Calculated properties

sylvanite AgAuTe4 | HSE06+D3 | volume per atom: 26.6 Å³ per atom; vs lab value: volume = 27.76 Å³/atom (diffraction)
CsCl-type TiCo | PET-OMATPES (a learned potential that was trained on r²SCAN), at its own relaxed structure and not DFT's | volume per atom: 13.3 Å³ per atom
Tl3PS4 (Pnma, #62) | vdW-DF3-opt2 | volume per atom: 26.6 Å³ per atom; vs lab value: volume = 26.53 Å³/atom (diffraction)
Sm4GaSbS9 (Aea2, #41) | RPBE | volume per atom: 24.3 Å³ per atom; vs lab value: volume = 22.52 Å³/atom (293 K, diffraction)
ZnS2 (Pa-3, #205) | RPBE | volume per atom: 18.7 Å³ per atom
β-FeB (Pnma, #62) | PBE0 | volume per atom: 8.8 Å³ per atom; vs lab value: volume = 8.23 Å³/atom (300 K, diffraction)
Cr2AlC MAX phase (P6_3/mmc, #194) | PBE | volume per atom: 11.2 Å³ per atom
Zn3P2S8 (P-4n2) | rev-vdW-DF2 | volume per atom: 21.2 Å³ per atom; vs lab value: volume = 21.31 Å³/atom (diffraction)